Computed values

* RhCu11 (space group C2/m): GFN1-xTB (tight binding) (remark: without LO-TO splitting) ω_max(Γ) 167 cm-1
* Ti2NiAl3 (space group R-3m): HSE06 calculated band gap Eg 0.00 eV
* FePt2Zn (space group P4/mmm), +2.4% biaxial strain in the (001) plane: MACE-MPA-0 (machine-learned potential) average volume per atom 14.6 Å3/atom
* CaNiF6 (space group R-3), +1.2% (11-20) biaxial strain: HSE06 onset of the high-absorption region (α ≥ 10/μm) 4.557 eV, R(589 nm) 5.984 %, n at 589 nm 1.648, imaginary refractive index (589 nm) 0.000, n at 193 nm 2.111, imaginary refractive index (193 nm) 0.005
* CoNiCu3 (space group Imm2): rMS-RPBEl (remark: doubtful: it includes the strain energy of another functional's geometry) ΔEf 0.05 eV atom⁻¹
* antiperovskite Ca3SnO (space group Pm-3m), -1.5% (110) biaxial strain: r²SCAN density 3.857 g/cc, average nearest-neighbor distance ⟨dNN⟩ 2.584 angstrom, minimum distance from O to its nearest neighbors 2.377 angstrom, first-shell O bond distance (max.) 2.403 angstrom, lattice strain Δd/d0 of the (110) planes 0.606 %
* CdGeO3 (space group R3c), on the lattice of ZnGeO3: HSE06 calculated band gap Eg 3.87 eV
* WO3 (space group P4/nmm): PBEsol average volume per atom 13.9 Å3/atom; vs measured: volume = 13.83 Å³/atom (diffraction)